Computed values

formula & space group & system & method & remark & result & experiment \\
\hline
CuGaSeS & P-4 & - & r²SCAN & - & hole effective mass m$_{h}$* harmonically averaged over directions 0.377 m_e & - \\
gallium(II) sulfide & R$\bar{3}$m & -1% equibiaxial strain in (10$\bar{1}$0) & HSE06+D3 & - & c 23.48 angstrom; calculated density 3.900 g/cm³; average distance from each atom to its closest neighbor 2.322 angstrom; min. Ga–1NN distance 2.322 angstrom; d$_{max}$ from Ga to its first coordination shell 2.446 angstrom; strain along the (10$\bar{1}$0) plane normal 0.152 % & unstrained GaS (3-layer polytype, R-3m): a = 3.605, c = 23.45 Å (powder X-ray diffraction); unstrained GaS (P63/mmc): density = 3.86 g/cm³ (298 K) \\
In$_{7}$Bi$_{2}$ & P$\bar{3}$1m & - & r²SCAN & - & formation energy from the elements 0.06 eV per atom & - \\
CuCo7 & P-6m2 & - & GGA-PBEsol & - & N(E) within ~0.2 eV of E$_{F}$ 0.731 states/eV per atom; DOS spin polarization near E$_{F}$ -54.81 %; largest atomic spin magnetic moment 1.647 μ_B & - \\
B$_{2}$Br$_{3}$I$_{3}$ & Pm & under 8 GPa pressure & r2SCAN+D3(BJ) & - & volume per atom 24.7 Å3/atom & - \\
ZrIr & P4/mmm & - & SCAN & - & N(E) within ~0.2 eV of E$_{F}$ 0.779 states/eV per atom; mean magnitude of the group velocity on the Fermi surface 5.397 10⁵ m/s & - \\
barium iron molybdate & P4/mmm & - & r²SCAN & doubtful & volume per atom 13.2 Å3/atom & Ba2FeMoO6 (Fm-3m): volume = 13.13 Å³/atom (diffraction) \\
LiMnIrO$_{6}$ & P312 & - & HSE & doubtful & theoretical energy band gap 0.00 eV & - \\
FeBr3 & R-3 & - & r2SCAN+rVV10 & - & volume per atom 27.1 Å3/atom & - \\
C$_{31}$H$_{19}$N$_{3}$ & Cc & - & rVV10 & - & unit cell dimension a 16.56 angstrom; unit-cell parameter b 14.05 angstrom; c 9.120 angstrom; calculated density 1.364 g/cm³; average distance from each atom to its closest neighbor 1.169 angstrom; conventional-cell β 95.69 ° & - \\
BaCa$_{3}$O$_{4}$ & Pm$\bar{3}$m & - & r²SCAN & - & Voigt–Reuss–Hill shear modulus 60.10 GPa; VRH Young's modulus 150.0 GPa; C$_{11}$ 185.7 GPa; C$_{12}$ 56.06 GPa; C$_{44}$ 57.15 GPa & - \\
TaRuAl & Amm2 & - & PET-MAD-S 1.6 (machine-learned potential) & - & volume per atom 15.3 Å3/atom & - \\
SrCaCo4O4 & I422 & - & r2SCAN+rVV10 & - & formation energy from the elements -0.88 eV per atom & - \\
wurtzite mercury telluride & P6$_{3}$mc & - & DFT-LDA & - & volume per atom 33.2 Å3/atom & HgTe (F-43m): volume = 33.50 Å³/atom (diffraction) \\
FePt$_{6}$Au & I4/mmm & - & GGA-PBEsol & - & volume per atom 14.9 Å3/atom & - \\
CoNiK$_2$H$_6$ & No. 164 & - & HSE & doubtful: the run may have ended in a false, metastable or unconverged electronic or spin state & theoretical energy band gap 0.00 eV & - \\
Co$_{8}$P$_{8}$Te$_{5}$Se$_{3}$ & P1 & -3% biaxial strain parallel to (001), zero out-of-plane strain & GGA-PBEsol & - & electron band mass 1.53 m_e & - \\
TiV$_{3}$Mo$_{8}$ & P$\bar{4}$m2 & - & PET-OMat-S (machine-learned potential) & - & lowest optical phonon frequency at Γ (imaginary shown as negative) 110.4 cm⁻¹ & - \\
SrZn2O3 & Immm & - & HSE & - & electron band mass 0.30 m_e & - \\
CaRh3Ga2 & P6/mmm & - & HSE & - & formation energy from the elements -0.80 eV per atom & - \\
Hf2Ta3N4 & P-3m1 & - & PET-OMat-S (machine-learned potential) & - & formation energy from the elements -1.30 eV per atom & - \\
Sc2Pd6B & Fm-3m & - & HSE & without LO-TO splitting & highest optical phonon frequency at Γ 550 cm⁻¹ & - \\
TaNb$_{2}$VO$_{10}$ & Cm & under 6 GPa pressure & GGA-PBEsol & - & electron band mass 0.74 m_e & - \\
CaAl$_{2}$Te$_{4}$ & I422 & +3% equibiaxial strain in (110) & HSE & - & theoretical direct gap E$_{g}$,dir 2.154 eV; hole effective mass m$_{h}$* harmonically averaged over directions 0.512 m_e; strain-induced change in total energy 11.50 meV/atom; mean biaxial stress (tension positive) 1.870 GPa & - \\
Cr4Al11 & P-1 & at 4 GPa & SOGGA & doubtful: the cells may differ in a second way, such as a distortion that only some of them made, so their differences needn't come from the stated change & N(E) within ~0.4 eV of E$_{F}$ 0.532 states/eV per atom; largest atomic spin magnetic moment 0.001 μ_B & - \\
ZnBe$_{2}$BaB$_{2}$O$_{6}$F$_{2}$ & P$\bar{3}$ & at 2 GPa & r²SCAN & doubtful & hole effective mass m$_{h}$* harmonically averaged over directions 2.162 m_e & - \\
HgCd$_{3}$S$_{3}$Te & R3m & - & r²SCAN & - & C$_{44}$ 12.77 GPa; Poisson's ratio (Voigt–Reuss–Hill average) 0.372; polycrystalline longitudinal sound velocity 3.604 km/s; transverse sound velocity v$_{t}$ of the polycrystalline aggregate 1.628 km/s; elastic Debye temperature θ$_{D}$ 180.4 K & - \\
HfPtNi$_{4}$ & F$\bar{4}$3m & - & optB88-vdW & - & N(E) within ~0.2 eV of E$_{F}$ 0.968 states/eV per atom & - \\
Cd$_{5}$ZnS$_{4}$Te$_{2}$ & P3m1 & - & Stillinger-Weber (force field) & - & Voigt–Reuss–Hill shear modulus 29.81 GPa; VRH Young's modulus 77.07 GPa; C$_{11}$ 103.9 GPa; C$_{12}$ 41.57 GPa; C$_{13}$ 40.39 GPa; C$_{33}$ 104.7 GPa & - \\
calcium hexafluorosilicate & R$\bar{3}$ & - & r²SCAN & - & electron band mass 0.58 m_e & - \\
InGaP$_{2}$ & P3m1 & - & r²SCAN & - & lowest optical phonon frequency at Γ (imaginary shown as negative) 68.97 cm⁻¹ & - \\
Ag4AuIn3 & P2/m & - & PET-OMat-S (machine-learned potential) & - & lowest optical phonon frequency at Γ (imaginary shown as negative) 35.29 cm⁻¹ & - \\